Simulation summary

Calculations on ordered Cd0.5Zn0.5S (P-4m2, tetragonal) with PBEsol+D3(BJ)+SOC yield a hole eff. mass (directional harmonic avg.) of 0.345 m_e.

Experiment gives unstrained YS (Fm-3m) a volume of 20.65 Å³/atom (diffraction). Calculations on rock-salt YS (Fm-3m, cubic) (-0.8% biaxial strain in the (001) plane) with DFT-PBEsol yield a mean atomic volume of 20 Å³ per atom.

Calculations on Li2AgPb (F-43m, cubic) with PET-OMAD-S (machine-learned potential) (remark: without LO-TO splitting) yield a highest Γ-point phonon frequency of 302 1/cm.

With WC, we obtain for half-Heusler ScPtSb a mean atomic volume of 21 Å³ per atom.

Calculations on CaLa (P4/mmm, tetragonal) with DFT-PBEsol (remark: doubtful: the cell and its end members may not have kept one structure) yield a mixing energy relative to Ca and La in the Fm-3m structure of 114.8 meV atom⁻¹.

As measured, MoSSe (P3m1) has a highest zone-centre phonon of 442 cm⁻¹ (film, 1 layer, 10 K, Raman). Calculations on bulk Janus 2H-MoSSe (+1% biaxial strain in the (0001) plane) with rev-vdW-DF2 (remark: without LO-TO splitting) yield a highest Γ-point phonon frequency of 426 1/cm.

Calculations on NaMgGe (P4/nmm, tetragonal) with DFT (r2SCAN) yield a frequency of the lowest Γ-point optical mode (negative values denote imaginary frequencies) of 102.0 1/cm.

With PBE+D4, we obtain for Au2S (Pn-3m, cubic) (at 2 GPa) an electron band mass of 0.19 m_e.

With DFT-PBEsol, we obtain for K2CuBr4 (P4/mmm, tetragonal) (on the lattice of K2PdBr4) (remark: doubtful) a near-Fermi-level density of states (DOS, window half-width ≈ 0.2 eV) of 0.355 states/eV per atom and a largest single-site spin moment (m_max) of 0.261 Bohr magnetons.

Calculations on NbMo (Pm-3m, cubic) with DFT (r2SCAN) yield a B_0 of 225 GPa.

As measured, NaSbF6 (Fm-3m) has a volume of 17.13 Å³/atom (diffraction). Calculations on NaSbF6 (Fm-3m, cubic) with PET-OMAD-S (machine-learned potential) yield a mean atomic volume of 19 Å³ per atom.

With HSE06@PBE, we obtain for cristobalite-type BPO4 (I-4, tetragonal) (+1.5% biaxial strain in the (100) plane) a theoretical minimum direct energy gap of 9.399 eV.

When CsICl2 (R-3m) is measured, the volume is 35.27 Å³/atom (diffraction). With DFT (r2SCAN), we obtain for CsICl2 (R-3m, rhombohedral) a mean atomic volume of 36 Å³ per atom.

With PET-OMAD-S (machine-learned potential), we obtain for MgScB4 (Pmmm, orthorhombic) a B_0 of 164 GPa.

Calculations on zinc-blende BeS (F-43m) with DFT-PBE (remark: without LO-TO splitting) yield a highest Γ-point phonon frequency of 559 1/cm.

With DFT (LDA), we obtain for D022 VAl3 a near-Fermi-level density of states (DOS, window half-width ≈ 0.2 eV) of 0.201 states/eV per atom and an avg. Fermi velocity v_F of 2.188 10⁵ m/s.

Calculations on ordered Ga0.5Al0.5N (P3m1, trigonal) with DFT-PBEsol yield a B_0 of 196 GPa.

Calculations on Zr2Ni (I4/mcm) (at 1.5 GPa) with DFT (r2SCAN) yield a ρλ figure of merit for c-axis transport of 16.89 10⁻¹⁶ Ω m².

Calculations on SnGeO4 (I41md) with DFT-PBEsol yield a B_0 of 200 GPa.

With DFT-PBEsol, we obtain for TaNbSi (P3m1, trigonal) a frequency of the lowest Γ-point optical mode (negative values denote imaginary frequencies) of 137.4 1/cm, a phonon resistivity ρ_ph perpendicular to c at room temperature of 20.71 μΩ cm, a phonon-induced electrical resistivity in the c direction at room temperature of 30.98 μΩ cm, an electron-phonon coupling parameter of 0.593 and a mean free path of electrons at room temperature of 5.948 nm.

Calculations on TaW2Mo (F-43m) with DFT-PBEsol yield a single-crystal elastic constant C44 of 112.8 GPa, an orientationally averaged unscreened plasma frequency of 7.276 eV, a product of resistivity and electron mean free path, averaged over directions of 8.334 10⁻¹⁶ Ω m², a Voigt-Reuss-Hill Poisson ratio ν_VRH of 0.305, a longitudinal wave velocity of the polycrystalline aggregate of 5.216 km/s and a polycrystalline transverse sound velocity of 2.763 km/s.

With DFT (r2SCAN), we obtain for TaWAl4 (P4/mmm) a frequency of the lowest Γ-point optical mode (negative values denote imaginary frequencies) of 109.1 1/cm.

When unstrained Ti (P63/mmc) is measured, the resistivity is 45.35 μΩ cm (single crystal, in the basal plane, 273 K) and the electron–phonon coupling constant is 0.38 (empirical, from tunnelling, Tc and specific heat). When unstrained Ti (hexagonal, P63/mmc) is measured, the resistivity is 48 μΩ cm (single crystal, along c, 298 K). Calculations on alpha-Ti (-1.5% biaxial strain in the (0001) plane) with DFT-PBEsol yield a phonon resistivity ρ_ph perpendicular to c at room temperature of 46.71 μΩ cm, a phonon-induced electrical resistivity in the c direction at room temperature of 41.42 μΩ cm, an electron-phonon coupling parameter of 0.537 and a mean free path of electrons at room temperature of 2.908 nm.

Experiment gives Ag (Fm-3m) at ambient pressure an electron–phonon coupling constant of 0.13 (recommended thermodynamic lambda). Calculations on Ag (Fm-3m) (at 4.5 GPa) with DFT (r2SCAN) yield an electron-phonon coupling parameter of 0.119 and a mean free path of electrons at room temperature of 57.43 nm.

As measured, unstrained BaSe (Fm-3m) has a bulk modulus of 39.6 GPa (298 K, isothermal). Calculations on rock-salt BaSe (Fm-3m) (-0.5% biaxial strain in the (001) plane) with DFT-PBEsol yield a B_0 of 42 GPa.

With DFT-PBEsol, we obtain for Hf2Au (I4/mmm, tetragonal) an intrinsic resistivity at 300 K of 27 μΩ cm.

With DFT-PBEsol, we obtain for ordered HgTe0.25Se0.75 (P-43m, cubic) a modulus of rigidity (Hill average) of 13.67 GPa, an aggregate Young's modulus Y (VRH) of 37.49 GPa, a maximum phonon frequency at Γ (simulation cell) of 162.3 1/cm, a ΔH_mix relative to HgTe (F-43m) and HgSe (F-43m) of 8.004 meV atom⁻¹, a Voigt-Reuss-Hill Poisson ratio ν_VRH of 0.371 and a longitudinal wave velocity of the polycrystalline aggregate of 2.894 km/s.

Calculations on half-Heusler LuPtSb with PET-OMat-S (machine-learned potential) yield a frequency of the lowest Γ-point optical mode (negative values denote imaginary frequencies) of 126.9 1/cm.

With MACE-MPA-0 (machine-learned potential), we obtain for NaIn (Fd-3m) (+1.2% biaxial strain in the (001) plane) (remark: without LO-TO splitting) a highest Γ-point phonon frequency of 160 1/cm.

With DFT-PBEsol, we obtain for In2ScN3 (P-3m1, trigonal) a hole eff. mass (directional harmonic avg.) of 0.402 m_e, a modulus of rigidity (Hill average) of 110.0 GPa, an aggregate Young's modulus Y (VRH) of 276.7 GPa, a single-crystal elastic constant C11 of 366.9 GPa and a single-crystal elastic constant C12 of 113.2 GPa.

With DFT-PBEsol, we obtain for ZnSiN2 (R3m) (+4.5% biaxial strain in the (11-20) plane) a (11-20) out-of-plane strain of -2.249 %.

Calculations on AgCuAl2 (Pmm2, orthorhombic) with DFT-PBEsol (remark: without LO-TO splitting) yield a highest Γ-point phonon frequency of 332 1/cm.